Computed values

[PBE] RbTbSe2 (R-3m, rhombohedral): formation energy = -1.74 eV/atom
[r²SCAN] rock-salt yttrium mononitride: formation energy = -1.96 eV/atom [observed: formation enthalpy = -301 kJ/mol (298 K)]
[BEEF-vdW] LiSrAl3N4 (P-1): formation energy = -1.15 eV/atom
[PET-OMATPES (a learned potential that was trained on r2SCAN), at its own relaxed structure and not DFT's] beta-iron monoboride: formation energy = -0.24 eV/atom [observed: formation enthalpy = -17 kcal/mol (298 K)]
[PBE+D3] Sc5Pb3 (P63/mcm, hexagonal): formation energy = -0.51 eV/atom [observed: formation enthalpy = -490 kJ/mol (give or take 0.03, by direct synthesis calorimetry)]
[r2SCAN0] perite (PbBiO2Cl): formation energy = -1.37 eV/atom
[revPBE+D3] altaite (lead(II) telluride): formation energy = -0.37 eV/atom [observed: formation enthalpy = -70.6 kJ/mol (at 298 K)]
[revPBE] magnesium ditantalate (P42/mnm, tetragonal): formation energy = -2.71 eV/atom
[r²SCAN] cubic perovskite BZO: formation energy = -3.60 eV/atom [observed: formation enthalpy = -1780 kJ/mol (cubic perovskite, powder, 298.15 K, emf third-law analysis combined with binary oxide data)]
[optB88-vdW] A15 Mo3Si (Pm-3n): formation energy = -0.25 eV/atom [observed: formation enthalpy = -27.82 kcal/mol (298 K)]
[SCAN] chromic oxide (R-3c, rhombohedral): formation energy = -2.53 eV/atom [observed: formation enthalpy = -2.363 eV/atom]
[r2SCAN+rVV10, corrected for spin-orbit coupling] Bi4GeTe7 (P-3m1, trigonal): formation energy = -0.16 eV/atom [observed: formation enthalpy = -231.7 kJ/mol (powder, 298 K, EMF of concentration cells)]
[r2SCAN+D4] strontium yttrium tantalate (P21/c, monoclinic): formation energy = -3.51 eV/atom
[optB86b-vdW] apatite pentacalcium fluoride triphosphate: formation energy = -3.17 eV/atom [observed: formation enthalpy = -13744 kJ/mol for Ca10(PO4)6F2 (apatite, 298.15 K)]
[revPBE] niobium(V) fluoride (C2/m, monoclinic) (remark: it relaxed far from the starting structure): formation energy = -3.06 eV/atom [observed: formation enthalpy = -1814 kJ/mol, or -3.133 eV/atom (MoF5 type)]
[MS2] orthorhombic Sb2Se3 (Pnma): formation energy = -0.25 eV/atom [observed: formation enthalpy = -127.6 kJ/mol (orthorhombic, 298 K)]